Calculated properties

HfSiO4 (space group P-3m1) | r²SCAN | direction-averaged hole mass m_h (harmonic mean) 1.366 m_0
rock-salt InN (space group Fm-3m), +1.5% uniaxial strain along [001] | MACE-MPA-0 (machine-learned potential) | atomic volume 13 Å3/atom [experimental value: unstrained InN (P63mc): volume = 15.39 Å³/atom (diffraction)]
MgZn3S4 (space group P3m1), -2.4% uniaxial strain along [0001] | PBEsol | atomic volume 20 Å3/atom
trigonal PbSi7C4Ge4 (space group P3m1) | rev-vdW-DF2 | atomic volume 16 Å3/atom
monoclinic Ta2S5 (space group C2/m), at 2 gigapascals | r2SCANh | theoretical energy band gap 0.0 eV
trigonal Se (space group P3221), at 2 GPa | PET-OMAD-S+D3(BJ) (machine-learned potential) (remark: doubtful: it relaxed to a cell whose proportions differ from the given one's by over 8%) | atomic volume 21 Å3/atom [experimental value: Se (P3221) at ambient pressure: volume = 27.10 Å³/atom (diffraction)]
monoclinic Sr2HfRuO6 (space group C2/m) | PBEsol | lattice parameter along the a axis 9.745 angstrom | unit-cell parameter b 5.626 angstrom | unit-cell parameter c 5.674 angstrom | ρ_calc 7.214 g/cm3 | mean nearest-neighbour distance 2.095 angstrom | interaxial angle β in the conventional cell 125.4 degrees
cubic tin disulfide (space group Fd-3m) | PBE+D3(BJ) | formation energy -0.6 eV atom⁻¹ [experimental value: SnS2 (P-3m1): formation enthalpy = -40 kcal/mol, or -0.578 eV/atom (298 K)]
orthorhombic ordered Mg0.75Hg0.25O (space group Cmmm) | PBE (remark: without LO-TO splitting) | maximum zone-center phonon frequency (no LO-TO splitting) 545 1/cm
monoclinic BiSbSe3 (space group C2/m) | LDA | formation energy -0.3 eV atom⁻¹
3R-MoS2 (space group R3m), +1.2% uniaxial strain along [11-20] | PET-OMat-S+D3(BJ) (machine-learned potential) | frequency of the lowest Γ-point optical mode (negative values denote imaginary frequencies) 281.9 1/cm
cubic BaSrCrBiSe6 (space group F-43m) | WC | average DOS within approximately ±0.2 eV of the Fermi level 0.830 states/eV per atom | spin polarisation near the Fermi level 41.45 % | largest local magnetic moment (spin contribution) 2.621 Bohr magnetons
Sn2CGe (space group P-4m2) | PBE | atomic volume 23 Å3/atom
rhombohedral CaMn3Si7 (space group R-3c) | PBE | lattice parameter along the a axis 7.565 angstrom | unit-cell parameter c 19.52 angstrom
tetragonal ordered Hf0.75Zr0.25O2 (space group P-4m2), +2.4% (001) biaxial strain | LDA (remark: doubtful) | direction-averaged hole mass m_h (harmonic mean) 1.469 m_0
pyrochlore Sn2Ta2O7 | PBEsol (remark: doubtful: it includes the strain energy of another functional's geometry) | formation energy -2.4 eV atom⁻¹
tetragonal Mg2Al5 (space group I4/mmm), lattice fixed to that of In2Al5 | r2SCAN+rVV10 | average DOS within approximately ±0.2 eV of the Fermi level 0.374 states/eV per atom
monoclinic Ta2NbCN2 (space group Pm), uniaxial [010] strain of +2.25%, laterally clamped | MACE-MPA-0 (machine-learned potential) | elastic strain energy 9.421 meV atom⁻¹ | σ (uniaxial, tension positive) 11.29 GPa
tetragonal Cu2ZnZrS4 (space group I-42m), -0.75% axial strain in the [001] direction | PBEsol | average strain perpendicular to the loading direction 0.298 %
Na3Li3P2 (space group P3m1) | r²SCAN (remark: doubtful: it includes the strain energy of another functional's geometry) | formation energy -0.6 eV atom⁻¹
tetragonal FePt2Pd (space group P4/mmm), lattice fixed to that of FePt2Ni | PBEsol | net spin moment 1.0 Bohr magnetons per atom
tetragonal ordered AlP0.8As0.2 (space group I-4) | GFN1-xTB (tight binding) | single-crystal elastic constant C44 48.39 GPa | VRH Poisson's ratio 0.277 | hardness (Vickers, empirical estimate) 5.507 GPa | longitudinal wave speed c_L in a polycrystal 6.765 km/s | transverse sound velocity v_t of the polycrystalline aggregate 3.756 km/s | Debye characteristic temperature from elastic data 448.3 K
cubic lanthanum chromite (space group Pm-3m), lattice fixed to that of LaVO3 | MS2 | net spin moment 0.6 Bohr magnetons per atom
MnP-type nickel monosilicide (space group Pnma), +3% (001) biaxial strain | PET-OMat-S (machine-learned potential) | elastic strain energy 15.18 meV atom⁻¹ | avg. in-plane stress (+ = tension) 6.494 GPa
tetragonal ordered In0.5Al0.5Sb (space group P-4m2), +1.6% axial strain in the [001] direction | PBE (remark: without LO-TO splitting) | maximum zone-center phonon frequency (no LO-TO splitting) 302 1/cm
orthorhombic WTa3O8 (space group Pmmm) | LAK | average DOS within approximately ±0.4 eV of the Fermi level 0.387 states/eV per atom
hexagonal B2NAs (space group P-6m2) | rev-vdW-DF2 (remark: doubtful) | unit-cell parameter c 6.643 angstrom
trigonal Nb2SnO6 (space group P-3m1) | PET-MAD-S 1.6 (machine-learned potential) | atomic volume 11 Å3/atom [experimental value: Nb2SnO6 (C2/c): volume = 12.87 Å³/atom (diffraction)]
tetragonal lanthanum gallate (space group I4/mcm) | SevenNet-l3i5 (machine-learned potential) | atomic volume 12 Å3/atom [experimental value: LaGaO3 (Pnma): volume = 11.74 Å³/atom (diffraction)]
orthorhombic NaLuTi2O6 (space group Amm2) | PBEsol | direction-averaged hole mass m_h (harmonic mean) 1.598 m_0
rutile hafnium oxide | PBEsol | atomic volume 13 Å3/atom [experimental value: HfO2 (P21/c): volume = 11.53 Å³/atom (diffraction)]
cubic NiCu (space group Pm-3m) | EAM (force field) | relative energy E_rel (reference: P-6m2 structure) 63.36 meV atom⁻¹